Simulation summary

| formula | space group | system | theory | result | experimental value |
|---|---|---|---|---|---|
| NbMo5N6 | C2/m | - | r²SCAN | lattice constant a 12.44 Å; lattice constant b 2.865 Å; lattice constant c 7.562 Å; density 8.961 g/cm³; mean distance to the nearest neighbour 2.166 Å; β of the conventional cell 115.5 ° | - |
| WMoSe2Te2 | P3m1 | ε_biax = +0.75% in the (0001) plane | PBE+D3(BJ) | lattice constant a 3.412 Å; lattice constant c 13.16 Å; density 8.671 g/cm³; mean distance to the nearest neighbour 2.605 Å; shortest distance from Mo to its first shell of neighbours 2.545 Å; longest distance from Mo to its first shell of neighbours 2.715 Å | - |
| Ta5MoC3N3 | P3m1 | +2% uniaxial strain parallel to [11-20] | PBEsol | lattice constant a 2.985 Å; lattice constant c 16.33 Å; density 14.04 g/cm³; mean distance to the nearest neighbour 2.177 Å; shortest distance from Ta to its first shell of neighbours 2.169 Å; longest distance from Ta to its first shell of neighbours 2.252 Å | - |
| NbMoSn2S8 | Pmm2 | - | PBE+D3(BJ) | lattice constant a 3.414 Å; lattice constant b 11.62 Å; lattice constant c 6.171 Å; density 4.629 g/cm³; mean distance to the nearest neighbour 2.472 Å | - |
| Cu2TeSe | P-6m2 | ε_biax = -2% in the (0001) plane | PBE | lattice constant a 3.971 Å; lattice constant c 5.523 Å; density 7.345 g/cm³; mean distance to the nearest neighbour 2.644 Å; shortest distance from Te to its first shell of neighbours 2.716 Å; longest distance from Te to its first shell of neighbours 2.716 Å | - |
| Heusler Ni2MnGe | - | - | PBE | lattice constant a 5.807 Å; density 8.309 g/cm³; mean distance to the nearest neighbour 2.514 Å | a = 5.822 Å (L2_1 Heusler, cubic, 300 K, x-ray diffraction) |
| Ca3SiGe5 | R3 | - | PBE | lattice constant a 6.984 Å; lattice constant c 14.96 Å; density 4.031 g/cm³; mean distance to the nearest neighbour 2.693 Å; shortest distance from Ge to its first shell of neighbours 2.491 Å; longest distance from Ge to its first shell of neighbours 2.574 Å | - |
| CdZnTe2 | R-3m | - | PBEsol | lattice constant a 4.097 Å; lattice constant c 20.33 Å; density 7.301 g/cm³; mean distance to the nearest neighbour 2.876 Å | - |
| Hf5TiC2N4 | P-3m1 | - | PBEsol | lattice constant a 3.175 Å; lattice constant c 15.50 Å; density 12.52 g/cm³; mean distance to the nearest neighbour 2.229 Å | - |
| GeFe2O4 | Fd-3m | under an applied pressure of 3 GPa | PBE | lattice constant a 8.406 Å; density 5.553 g/cm³; mean distance to the nearest neighbour 1.887 Å; shortest distance from O to its first shell of neighbours 1.796 Å; longest distance from O to its first shell of neighbours 1.796 Å; change in volume -1.653 % | GeFe2O4 (spinel, Fd-3m) at ambient pressure: a = 8.411 Å, density 5.51 g/cm³ (calculated from cell) |
| Ag4CuNiSn2 | Pm | ε_biax = -1.2% in the (001) plane | PBE | lattice constant a 5.008 Å; lattice constant b 4.591 Å; lattice constant c 6.073 Å; density 9.409 g/cm³; mean distance to the nearest neighbour 2.801 Å; shortest distance from Ni to its first shell of neighbours 2.747 Å | - |
| BaV2Ga2O7 | P1 | - | PBE+U | lattice constant a 5.541 Å; lattice constant b 5.616 Å; lattice constant c 8.083 Å | - |
| magnesium antimonide | P-3m1 | ε_biax = -2.25% in the (0001) plane | r²SCAN | lattice constant a 4.465 Å; lattice constant c 7.325 Å; density 4.155 g/cm³; mean distance to the nearest neighbour 2.838 Å; shortest distance from Sb to its first shell of neighbours 2.780 Å; longest distance from Sb to its first shell of neighbours 3.070 Å | unstrained Mg3Sb2 (La2O3 type (D5_2), P-3m1): a = 4.57, c = 7.23 Å; unstrained Mg3Sb2 (hexagonal, P-3m1): density 4 g/cm³ |
| AlBN2 | Cm | - | PBE+D3(BJ) | lattice constant a 18.14 Å; lattice constant b 2.545 Å; lattice constant c 5.209 Å; density 2.751 g/cm³; mean distance to the nearest neighbour 1.622 Å; β of the conventional cell 97.73 ° | - |
| dyscrasite (Ag3Sb) | Pmm2 | ε_biax = +1% in the (001) plane | PBEsol | lattice constant a 3.184 Å; lattice constant b 4.730 Å; lattice constant c 5.040 Å; density 9.742 g/cm³; mean distance to the nearest neighbour 2.908 Å; shortest distance from Sb to its first shell of neighbours 2.944 Å | Ag3Sb (Pmm2): a = 2.979, b = 4.813, c = 5.215 Å (diffraction, on the paper's own axes); unstrained Ag3Sb (dyscrasite, Pmm2): density 9.74 g/cm³ |
| o-hafnia | Pca21 | ε_biax = +3% in the (001) plane | PBEsol | lattice constant a 5.361 Å; lattice constant b 5.148 Å; lattice constant c 4.937 Å; density 10.26 g/cm³; mean distance to the nearest neighbour 2.070 Å; shortest distance from O to its first shell of neighbours 2.051 Å | unstrained HfO2 (phase not stated): density 10.2 g/cm³ |
| AlIn2Ga3N6 | Cm | - | PBE | lattice constant a 5.753 Å; lattice constant b 9.969 Å; lattice constant c 5.406 Å; density 5.889 g/cm³; mean distance to the nearest neighbour 1.968 Å; β of the conventional cell 90.07 ° | - |
| Sn3Ge2SiN8 | Pm | +1.5% uniaxial strain parallel to [100] | PBE | lattice constant a 8.395 Å; lattice constant b 3.248 Å; lattice constant c 8.293 Å; density 5.321 g/cm³; mean distance to the nearest neighbour 1.898 Å; shortest distance from N to its first shell of neighbours 1.759 Å | - |
| CoNiGe2 | Pmc21 | -2% biaxial strain in the (100) plane | PBE | lattice constant a 3.522 Å; lattice constant b 5.825 Å; lattice constant c 5.193 Å; density 8.195 g/cm³; mean distance to the nearest neighbour 2.336 Å; shortest distance from Ni to its first shell of neighbours 2.340 Å | - |
| TaMo3S8 | Pmm2 | -1.6% uniaxial strain parallel to [001] | r2SCAN+D3(BJ) | lattice constant a 3.227 Å; lattice constant b 12.22 Å; lattice constant c 5.480 Å; density 5.571 g/cm³; mean distance to the nearest neighbour 2.402 Å; shortest distance from Ta to its first shell of neighbours 2.430 Å | - |
| TaNbMo2Co12 | P-6m2 | - | PBE | lattice constant a 5.132 Å; lattice constant c 8.235 Å; density 10.37 g/cm³; mean distance to the nearest neighbour 2.489 Å; shortest distance from Ta to its first shell of neighbours 2.566 Å; longest distance from Ta to its first shell of neighbours 2.583 Å | - |
| 4H-silicon carbide | - | under an applied pressure of 6 GPa | PBEsol | lattice constant a 3.052 Å; lattice constant c 9.989 Å; density 3.306 g/cm³; mean distance to the nearest neighbour 1.869 Å; shortest distance from C to its first shell of neighbours 1.867 Å; longest distance from C to its first shell of neighbours 1.878 Å | SiC (4H, P63mc) at ambient pressure: a = 3.08 Å (may contain about 1 at% Al, X-ray diffraction), density 3.16 g/cm³ |
| HfZrTi2N4 | Pmmm | - | PBEsol | lattice constant a 3.108 Å; lattice constant b 4.381 Å; lattice constant c 6.221 Å; density 8.262 g/cm³; mean distance to the nearest neighbour 2.185 Å; shortest distance from Zr to its first shell of neighbours 2.190 Å | - |
| Ba5Ni4CO13 | Pm | - | PBE+U | lattice constant a 9.133 Å; lattice constant b 3.939 Å; lattice constant c 9.134 Å; β of the conventional cell 90.20 ° | - |
| TiSi2O6 | C222 | under an applied pressure of 4 GPa | PBEsol | lattice constant a 5.096 Å; lattice constant b 9.278 Å; lattice constant c 5.784 Å; density 2.429 g/cm³; mean distance to the nearest neighbour 1.631 Å; shortest distance from Si to its first shell of neighbours 1.606 Å | - |
| TiTaRuCo | P4mm | - | r²SCAN | lattice constant a 3.075 Å; lattice constant c 6.171 Å; density 11.06 g/cm³; mean distance to the nearest neighbour 2.645 Å | - |
| cinnabar-type cadmium telluride | - | - | PBE | lattice constant a 4.604 Å; lattice constant c 10.44 Å; density 6.241 g/cm³; mean distance to the nearest neighbour 2.883 Å; shortest distance from Te to its first shell of neighbours 2.883 Å; longest distance from Te to its first shell of neighbours 2.888 Å | CdTe (F-43m): density 5.85 g/cm³ (300 K) |
| MgAl3 | Cmmm | - | PBEsol | lattice constant a 5.810 Å; lattice constant b 8.164 Å; lattice constant c 2.955 Å; density 2.494 g/cm³; mean distance to the nearest neighbour 2.905 Å; shortest distance from Mg to its first shell of neighbours 2.905 Å | - |
| copper chromium disulfide | R-3m | - | PBEsol | lattice constant a 3.466 Å; lattice constant c 20.29 Å; density 4.240 g/cm³; mean distance to the nearest neighbour 2.183 Å | a = 3.482, c = 18.686 Å (rhombohedral) |
| ZrTi7N4 | Cm | ε_biax = +2% in the (001) plane | PBEsol | lattice constant a 10.14 Å; lattice constant b 6.206 Å; lattice constant c 4.878 Å; density 5.220 g/cm³; mean distance to the nearest neighbour 2.080 Å; shortest distance from Zr to its first shell of neighbours 2.182 Å | - |
| Ta | Im-3m | - | PBEsol | lattice constant a 3.283 Å; density 16.98 g/cm³; mean distance to the nearest neighbour 2.843 Å; shortest distance from Ta to its first shell of neighbours 2.843 Å; longest distance from Ta to its first shell of neighbours 2.843 Å | a = 3.3 Å (bcc, bulk), density 16.6 g/cm³ (bulk) |
| SnGe2Si3N8 | Pm | -2.4% biaxial strain in the (001) plane | PBEsol | lattice constant a 7.665 Å; lattice constant b 2.971 Å; lattice constant c 8.052 Å; density 4.729 g/cm³; mean distance to the nearest neighbour 1.766 Å; shortest distance from N to its first shell of neighbours 1.699 Å | - |